DFT results

MACE-MPA-0 (machine-learned potential) run on tetragonal potassium sodium niobate (KNaNb₂O₆) [P4mm], periodic 1/1 multilayer finished: volume = 13.4 Å³/atom
DFT (r2SCAN) run on tetragonal AlOs₄ [I4/m] finished: density of states within about 0.4 eV of the Fermi level = 0.913 states/eV per atom
optPBE-vdW run on orthorhombic AgBaCa [Cmcm] finished: density of states within about 0.4 eV of the Fermi level = 0.987 states/eV per atom
hybrid DFT (HSE06) run on monoclinic CdPb₂S₂Se₂Sn [Pm], periodic 3/3 multilayer (remark: doubtful: it includes the strain energy of another functional's geometry) finished: energy of formation = -0.51 eV/atom
DFT (LDA) run on tetragonal CoMnTi₂W₄ [P4̄m2], periodic 1/1 multilayer (remark: doubtful: it includes the strain energy of another functional's geometry) finished: energy of formation = -0.10 eV/atom
DFT (r2SCAN) run on monoclinic CaMgN₃Ta [C2] finished: computed band gap = 1.81 eV
DFT-PBEsol run on CoIr2PdSi2Ge2 [Pm], 1 + 1 superlattice finished: volume = 14.2 Å³/atom
DFT (r2SCAN) run on monoclinic Nb₂Si₄TiZr [Pm] finished: density = 5.772 g/cm³, mean distance to the nearest neighbour = 2.517 Å, lattice constant a = 5.101 Å, lattice constant b = 3.723 Å, lattice constant c = 6.625 Å, β of the conventional cell = 90.70 °
mBJ run on K2ScInO4 [P-3m1], 1 + 1 superlattice finished: median energy of the optical transitions = 9.769 eV
DFT (r2SCAN) run on tetragonal CaO₆SrTi₂ [P4/mmm], periodic 1/1 multilayer finished: median energy of the optical transitions = 6.308 eV
MACE-MPA-0 (machine-learned potential) run on tetragonal AgPd₂Zn [P4/mmm] finished: bulk modulus = 120 GPa
r2SCAN+SOC run on orthorhombic AuBaGa [Pnma] (remark: doubtful: it includes the strain energy of another functional's geometry) finished: energy of formation = -0.65 eV/atom
WC run on tetragonal F₂MgP₂Sr₂Zn [P4̄m2], periodic 1/1 multilayer finished: volume = 18.5 Å³/atom
hybrid DFT (HSE06) run on orthorhombic Ca₂CdS₄Zn [Pmm2] finished: volume = 26.7 Å³/atom
SevenNet-0 (machine-learned potential) run on K2Ga2O2TeS [Pmm2], 2 + 2 superlattice finished: volume = 23.6 Å³/atom
SevenNet-l3i5 (machine-learned potential) run on orthorhombic Ag₃Al₂Cu₃ [Pmm2], periodic 1/1 multilayer finished: elastic Debye temperature = 255.2 K
r2SCAN+rVV10 run on tetragonal Co₂Mn₂PbSnZr₂ [P4̄m2], periodic 1/1 multilayer (remark: not the ground state; doubtful: the cells may be in different spin or electronic states, so their differences needn't come from the stated change) finished: volume = 16.7 Å³/atom
DFT (r2SCAN) run on L12 Rh₃Ta [Pm3̄m] finished: volume = 14.4 Å³/atom; vs measured: volume = 14.38 Å³/atom (diffraction)
r2SCAN+D3(BJ) run on monoclinic As₂CCsK [Cm], periodic 1/1 multilayer finished: volume = 35.6 Å³/atom
DFT (r2SCAN) run on orthorhombic Ag₂BaGeZn [Imm2] finished: volume = 23.2 Å³/atom
OFR2 run on cubic KO₃Ru [Pm3̄m] (remark: doubtful: it includes the strain energy of another functional's geometry) finished: energy of formation = -1.30 eV/atom
DFT-PBEsol run on alpha-diplatinum silicide finished: density of states within about 0.4 eV of the Fermi level = 0.270 states/eV per atom, elastic constant C11 = 315.7 GPa, elastic constant C12 = 219.1 GPa, elastic constant C44 = 65.02 GPa, Poisson's ratio (Hill average) = 0.364, longitudinal speed of sound in a polycrystal = 4.619 km/s
hybrid DFT (HSE06) run on tetragonal cadmium germanium nitride (CdGeN₂) [I4̄2d] finished: density = 6.787 g/cm³, mean distance to the nearest neighbour = 1.962 Å, lattice constant a = 4.909 Å, lattice constant c = 8.651 Å, mean distance from Ge to its 4 nearest neighbours = 1.860 Å
DFT-PBEsol run on orthorhombic Al₂HfNi₂Pd₂Ti [Pmn2₁], periodic 2/2 multilayer finished: volume = 14.3 Å³/atom